DFT results

fluorite zirconia was studied in HSE, where its theoretical E_g equals 5.02 eV. Experimentally, ZrO2 (Fm-3m) has a band gap of 5.8 eV (cubic fluorite, indirect).
orthorhombic Pd5Bi in Cmme, No. 67 (+2.25% axial strain along [100] at fixed cross-section) was studied in GGA-PBEsol, where its electronic DOS in a window of about ±0.4 eV centered on the Fermi energy equals 0.821 states/eV per atom, its total energy per atom referenced to zero strain equals 5.675 meV per atom and its axial stress under uniaxial loading (tensile positive) equals 4.832 GPa.
orthorhombic SnPb2O4 in Pmc21, No. 26 was studied in MACE-MPA-0 (machine-learned potential), where its average volume per atom equals 19.3 A^3/atom.
Ca2ZrO2Se2 in I4/mmm was studied in DD-RSH-CAM+SOC, where its theoretical E_g equals 3.30 eV.
IrAg7 in Fm-3m (at 6 GPa) was studied in r²SCAN, where its average volume per atom equals 16.1 A^3/atom.
Cd3HgZnS5 in R3m was studied in GGA-PBEsol, where its effective mass of electrons equals 0.08 mₑ.
Within PET-MAD-S 1.6 (machine-learned potential), rhombohedral In2Al3NP4 in R3m, No. 160 is found to have an average volume per atom of 20.3 A^3/atom.
Within GGA-PBEsol, tetragonal Hf3ZrO8 in I-42m, No. 121 (remark: doubtful: two programs disagree under PBEsol) is found to have a low-frequency dielectric constant of 70.3.
BaPtO3 in Cmcm was studied in GGA-PBEsol, where its K_0 equals 156 GPa.
rhombohedral MgSn2Sb2 in R-3m, No. 166 was studied in GGA-PBEsol, where its average volume per atom equals 27.7 A^3/atom.
LaLuAl2O6 in Imm2 was studied in GGA-PBEsol, where its effective mass of electrons equals 0.84 mₑ.
tetragonal perovskite strontium hafnate was studied in SCAN+rVV10, where its effective mass of electrons equals 0.60 mₑ.
BaCu3O4 in Cmmm (+0.75% uniaxial strain along [001]) was studied in MACE-MPA-0 (machine-learned potential), where its average volume per atom equals 15.7 A^3/atom. In experiments on unstrained BaCu3O4 (Cmmm), the volume is 14.97 Å³/atom (diffraction).
TeAsCl in P3m1 was studied in rev-vdW-DF2 (remark: without LO-TO splitting), where its highest-frequency Γ mode without LO–TO splitting equals 239 1/cm.
cubic LiPd2In in Fm-3m, No. 225 was studied in PBEsol+DMFT, where its maximum PM-phase persistent d-shell moment equals 0.013 μB, its largest instantaneous d-shell magnetic moment equals 0.621 μB and its ratio of the quasiparticle effective mass to the band mass equals 1.013.
Within PBEsol+D3(BJ), trigonal sulfur (S) in P3221, No. 154 (1.5 GPa) is found to have a theoretical E_g of 1.92 eV. In experiments on S (orthorhombic, Fddd) at ambient pressure, the band gap is 2.6 eV.